[HLE17] Rb2AgSb (No. 63): effective mass of electrons = 0.27 m₀
[HSE06] Zn5S3SeTe (No. 44): lowest q = 0 optical phonon frequency ν_opt (minus sign if imaginary) = 50.42 cm⁻¹
[PBEsol] Ni2Ga2Al (No. 164), (0001) biaxial strain, ε = +1%: lowest q = 0 optical phonon frequency ν_opt (minus sign if imaginary) = 142.8 cm⁻¹
[r2SCAN] CaLi4P2 (No. 166): ΔEf = -1.0 eV/atom
[PBEsol] Cu2InAlOSe3 (No. 1): B0 = 72 GPa
[PBEsol] RuCoAl (No. 63), (001) biaxial strain, ε = -1.6%: lowest q = 0 optical phonon frequency ν_opt (minus sign if imaginary) = 15.89 cm⁻¹
[GLLB-SC] FeAs2 (No. 58), at 2 GPa: theoretical energy band gap = 0.6 eV [lab value: FeAs2 (marcasite, Pnnm) at ambient pressure: band gap = 0.2 eV (single crystal, electrical resistivity)]
[mBEEF] WNi (No. 63): ΔEf = 0.0 eV/atom
[PBEsol] ScAu2Ga (No. 225): B0 = 124 GPa
[r2SCAN] CdInGaSe2Te2 (C2), +2.4% uniaxial strain along [001], other dimensions held (remark: without LO-TO splitting): maximum zone-center phonon frequency (no LO-TO splitting) = 234 cm⁻¹
[PBEsol] MnCo2Pb3 (Cmmm): electronic density of states near the Fermi level (within about 0.2 eV) = 0.794 states/eV per atom, spin polarization near the Fermi level = 2.20 %, GH = 43.54 GPa, Young's modulus (Voigt–Reuss–Hill average) = 113.7 GPa, maximum spin magnetic moment on a single atom = 3.061 μB, Voigt-Reuss-Hill Poisson ratio ν_VRH = 0.305
[r2SCAN+rVV10] ordered WSe0.25Te1.75 (No. 8): effective mass of electrons = 0.59 m₀
[LDA] Ni2CuAl3 (No. 65): lowest q = 0 optical phonon frequency ν_opt (minus sign if imaginary) = 82.44 cm⁻¹
[r2SCAN] AgCuAl (No. 107) (remark: doubtful: it relaxed to a cell whose proportions differ from the given one's by over 8%): V/N = 14 Å3/atom
[r2SCAN] HfNi5 (Cmmm) (remark: without LO-TO splitting): maximum zone-center phonon frequency (no LO-TO splitting) = 266 cm⁻¹
[rVV10] SnO (No. 29): V/N = 20 Å3/atom [lab value: SnO (P4/nmm): volume = 17.46 Å³/atom (diffraction)]